| formula | symmetry | system | theory | remark | result | lab value |
|---|---|---|---|---|---|---|
| cadmium monosulfide (CdS) | P6₃mc | +0.5% biaxial strain in the (10-10) plane | DFT-LDA | - | m_h* (harmonic average over directions) 0.258 m_e; energy difference ΔE with respect to the unstrained lattice 0.323 meV atom⁻¹; direction-averaged in-plane stress σ_ip (positive for tension) 0.424 GPa | unstrained CdS (wurtzite, zincblende): hole mass 0.8 m_e (300 K) |
| KScZr₂O₆ | I4̄2m | on the lattice of KScTi2O6 | DFT (PBEsol) | - | calculated band gap 3.47 eV | - |
| FePt3 | P4/mmm | - | DFT (PBEsol) | - | atomic volume 14.3 Å³ per atom | FePt3 (Pm-3m): volume 14.42 Å³/atom (diffraction) |
| ordered Cd₀.₂Zn₀.₈O | Cm | - | DFT (PBE) | doubtful: it includes the strain energy of another functional's geometry | ΔE_f -1.39 eV per atom | - |
| In8TeSSe6 | Cm | -1.6% biaxial strain in the (100) plane | r2SCAN meta-GGA | - | m_h* (harmonic average over directions) 0.285 m_e | - |
| Sn2AlTaO6 | P4/mmm | - | SevenNet-l3i5 (machine-learned potential) | - | frequency of the lowest Γ-point optical mode (negative values denote imaginary frequencies) -127.2 cm-1 | - |
| Y₃TlP₄ | Pm3̄m | - | DFT-LDA | - | frequency of the lowest Γ-point optical mode (negative values denote imaginary frequencies) 19.69 cm-1 | - |
| rock-salt columbium carbide | Fm3̄m | - | DFT (PBE) | without LO-TO splitting | maximum zone-center phonon frequency (no LO-TO splitting) 518 cm-1 | zone-centre TO phonon 17 THz (zone-centre optical mode, TO and LO not distinguished) |
| ZrCu | Pm3̄m | - | PW91 | - | atomic volume 17.3 Å³ per atom | - |
| LiZnC12 | P6/mmm | - | DFT-LDA | doubtful: it includes the strain energy of another functional's geometry | ΔE_f 0.11 eV per atom | - |
| Ir₃NiSi₈ | R3̄m | - | PET-OMat-S (machine-learned potential) | - | ΔE_f -0.46 eV per atom | - |
| alpha-BIBO | - | +2.25% biaxial strain in the (100) plane, other dimensions held | DFT (PBE) | without LO-TO splitting | maximum zone-center phonon frequency (no LO-TO splitting) 1414 cm-1 | unstrained BiB3O6 (C2): highest zone-centre phonon 1484 cm⁻¹ (single crystal, 300 K, polarized infrared reflectivity) |
| manganese silicon nitride (MnSiN₂) | Cm | - | DFT (PBE) | doubtful: it includes the strain energy of another functional's geometry | ΔE_f -0.50 eV per atom | - |
| rock-salt YSe | Fm-3m | at 4 GPa | PW91 | - | atomic volume 22.9 Å³ per atom | YSe (Fm-3m) at ambient pressure: volume 23.19 Å³/atom (diffraction) |
| ordered Hf₀.₂₅Zr₀.₇₅Se₂ | I4̄2m | - | DFT (PBEsol) | doubtful: it includes the strain energy of another functional's geometry | ΔE_f -1.14 eV per atom | - |
| Ga3AlP2N2 | P3m1 | - | PET-MAD-S 1.6 (machine-learned potential) | - | atomic volume 15.6 Å³ per atom | - |
| ordered CoGe₀.₂₅Si₀.₇₅ | P2₁ | - | r2SCAN meta-GGA | - | density 6.952 g/cm3; average nearest-neighbor distance 2.274 angstrom; cell length a 5.276 angstrom; unit-cell edge length b 5.997 angstrom; lattice constant c 5.928 angstrom; conventional-cell β 90.01 deg | - |
| CuAu-ordered In₀.₅Ga₀.₅P | - | - | PBE0@PBE | - | calculated band gap 2.43 eV | In0.5Ga0.5P (phase not stated): band gap 1.8 eV |
| ordered InSb₀.₇₅P₀.₂₅ | P4̄3m | +1.5% uniaxial strain along [110] | DFT-LDA | - | energy difference ΔE with respect to the unstrained lattice 1.323 meV atom⁻¹; stress along the uniaxial loading direction (positive for tension) 0.917 GPa | - |
| laffittite (AgHgAsS₃) | - | +1% biaxial strain in the (001) plane | PBE+D3(BJ) | doubtful | m_h* (harmonic average over directions) 1.187 m_e | - |
| Au₂AlSn | P6̄m2 | - | revPBE | - | density of states within about 0.2 eV of the Fermi energy 0.300 states/eV per atom; average band velocity magnitude at E_F 10.42 10⁵ m/s | - |
| Ca2TiZrO6 | P4/mmm | - | DFT (PBEsol) | doubtful | m_h* (harmonic average over directions) 1.281 m_e | - |
| SiSSe | P3m1 | +2.25% shear strain between [1-100] and [0001] | r²SCAN+D3(BJ)-ATM | without LO-TO splitting | maximum zone-center phonon frequency (no LO-TO splitting) 524 cm-1 | - |
| ordered In₀.₂₅Ga₀.₂₅Al₀.₅Sb | Pmm2 | - | r2SCAN meta-GGA | doubtful | mean clamped-ion dielectric constant 12.38 | - |